An isolated sheet of ordered GeSe0.5Te0.5 (P21/m) (2-layer-thick film) was studied in HSE06@PBE (remark: doubtful: the cells may differ in a second way, such as a distortion that only some of them made, so their differences needn't come from the stated change), where its CBM depth below vacuum equals 3.67 eV.

Within revTPSS, the (0 0 1) surface plane of ordered Hf0.5Zr0.5O2 (P21/c) (10.7 Å thick film) (remark: doubtful: it includes the strain energy of another functional's geometry) is found to have a surface energy σ of 1.40 J/m².

YGa2 (P6/mmm) was studied in GGA-PBEsol, where its unit-cell edge length a equals 4.191 Å and its lattice constant c equals 4.011 Å. In the lab, YGa2 (P6/mmm) shows a = 4.197, c = 4.094 Å (polycrystal, powder X-ray diffraction).

Within WC, ilmenite-type zinc metastannate (remark: doubtful: it includes the strain energy of another functional's geometry) is found to have an E_form of -1.58 eV atom⁻¹.

Within DFT-LDA, the (0 0 1) surface plane of Ta2NbC3 (Immm) (4.7 Å thick film) (remark: doubtful: it includes the strain energy of another functional's geometry) is found to have a surface energy σ of 4.15 J/m².

The (1 0 0) surface plane of ordered Ge0.5Si0.5O2 (P21) (4.4 Å thick film) was studied in GGA-PBE, where its E_vac − E_VBM equals 8.27 eV.

In2GaAl2P5 (Cm) was studied in DFT-LDA, where its theoretical largest energy gap near the Fermi level equals 0.939 eV and its theoretical gap between the highest occupied and lowest unoccupied levels equals 0.939 eV.

Within r²SCAN, Mg2Ge3O8 (C2/m) is found to have a volume of 10.3 Å³ per atom.